CsBi2CuS4 (No. 63), element: Cu
functional: PBEsol
lowest frequency by PBEsol among the optical phonons at the zone's centre and the waves that double the cell: 16 cm⁻¹

W3Se2S4 (P-62m)
functional: r2SCAN+rVV10
density: 7.41 g/cm³
energy above competing phases: 26 meV/atom
cohesive energy: 5.56 eV/atom

YSi2 (P6/mmm)
functional: r²SCAN
share of sunlight that a flat surface absorbs: 30 %
plasmonic quality −ε1/ε2 at 633 nm: 0.85
reflectance at 633 nm: 71 %
contrast of the reflectance between polarisations at 633 nm: 26 points
ratio of the second-greatest to the greatest of the three principal plasma energies: 1

GaAlSe2 (R3m)
functional: r2SCAN+rVV10
density: 4.29 g/cm³
energy above competing phases: 33 meV/atom
cohesive energy: 3.80 eV/atom

PdNb2S6 (No. 12)
functional: r2SCAN+rVV10
volume: 19.4 Å³ per atom

ScAl3C3 (No. 194)
functional: r²SCAN
volume: 11.6 Å³ per atom
measured: volume = 11.68 Å³/atom (diffraction)

Cs3Sn2Br9 (P3m1)
functional: r2SCAN+rVV10 with independent particles and HSE06's gap
electronic permittivity by independent particles: 5.19
spread of the onset of absorption between polarisations: 0.02 eV
limiting solar efficiency of a film 50 nm thick: 18.2 %
absorption coefficient at 589 nm: 11.70 per μm

Sc2ZrS4 (No. 65)
functional: PBEsol
density: 3.86 g/cm³
states at Fermi level: 0.43 per eV per atom

tetragonal perovskite KCdF3
functional: HSE06
calculated band gap: 5.32 eV

Cs2NaGaP2 (Ibam), gap: HSE06, wavelength: 589, thickness: 500
functional: r2SCAN with independent particles and HSE06's gap
electronic permittivity by independent particles: 6.43

KZnH3 (R3m)
functional: PBEsol, on the structure from r2SCAN, of the electrons alone, at long wavelengths
refractive index in PBEsol: 1.857
birefringence in PBEsol: 0.108

CeCo6Ni6B6 (No. 166)
functional: r²SCAN
volume: 10.0 Å³ per atom

VO2(ClO2) (No. 9)
functional: r²SCAN
electronic permittivity: 4.41

RhSCl (No. 59)
functional: r2SCAN+rVV10
calculated band gap: 0.00 eV

NaMgSb (P4/nmm)
functional: PBEsol
mean linear thermal expansion at 300 K in the full quasi-harmonic approximation by PBEsol: 29.0 10⁻⁶/K
share of the other modes' expansion at 300 K that stiffening modes cancel, by PBEsol: 0.0 %
adiabatic warming under pressure at 300 K by PBEsol: 15.4 K/GPa

La2YbPd2 (No. 65)
functional: r²SCAN
volume: 28.3 Å³ per atom

ScTi2Pt (No. 131)
functional: r²SCAN
remark: the magnetic order is undecided
largest atomic moment: 0.42 μB
magnetisation: 0.21 T
size of the spin polarisation at Fermi level: 5 %
lead of parallel spins over the best other order: 0.0 meV per magnetic atom

Ti2TaAgCd (Fmm2)
functional: r²SCAN
density: 9.19 g/cm³
energy above competing phases: 63 meV/atom
cohesive energy: 4.25 eV/atom
states at Fermi level: 0.93 per eV per atom

YZrSb (P4/nmm)
functional: r2SCAN+rVV10
volume: 25.3 Å³ per atom

AgC4N3 (No. 46)
functional: r2SCAN+D4
mean electron mass: 7.84 electron masses

Mg4ScPS4 (No. 65)
functional: HSE06
calculated least direct gap: 0.98 eV
density: 2.79 g/cm³
energy above competing phases: 34 meV/atom

GaAlSiO4 (No. 33)
functional: r2SCAN with independent particles and HSE06's gap, at 589 nm
birefringence at 589 nm, if that lies below the direct gap: 0.124
refractive index at 589 nm, if that lies below the direct gap: 1.86

BaAuAs (No. 194)
functional: r2SCAN+rVV10
net moment: 0.00 μB per atom

Nb2CS2 (R-3m)
functional: r2SCAN+D3
volume: 15.7 Å³ per atom
measured: volume = 15.76 Å³/atom (diffraction)

Hf2BeZnB (No. 38)
functional: anisotropic Eliashberg theory in PBEsol
superconducting temperature by anisotropic Eliashberg theory: 0.0 K

HfSeIBr (No. 62)
functional: r2SCAN+rVV10
density-of-states mass of the electrons: 4.051 mₑ
electron mass in the lightest direction: 0.29 mₑ
electron mass in the heaviest direction: 43.134 mₑ
electrons' distance to the next band at their edge: 0.05 eV
density-of-states mass of the holes: 1.513 mₑ
hole mass in the lightest direction: 0.61 mₑ

K2Sn2O3 (No. 155)
functional: r²SCAN
remark: without LO-TO splitting
top optical phonon: 711 cm⁻¹

NaBiO2 (R-3m)
functional: r²SCAN
volume: 15.0 Å³ per atom
measured: NaBiO2 (C2/c): volume = 15.60 Å³/atom (diffraction)

Sc3Zr3OsBi2 (No. 189)
functional: r²SCAN
density: 8.06 g/cm³
energy above competing phases: 52 meV/atom
cohesive energy: 5.16 eV/atom
states at Fermi level: 1.12 per eV per atom

Cu2ZnSiSe4 (No. 82)
functional: HSE06
calculated band gap: 1.93 eV
measured: Cu2ZnSiSe4 (Pmn21): band gap = 2.35 eV (roughly, a direct gap, at room temperature, by electrolyte electroreflectance, on a single crystal)

La5Ru2Bi (No. 140)
functional: PBEsol
density: 8.26 g/cm³
states at Fermi level: 1.00 per eV per atom

V2O5 (No. 9)
functional: r²SCAN
energy of formation: -2.46 eV per atom
measured: V2O5 (Pmmn): formation enthalpy = -373 kcal/mol (298 K)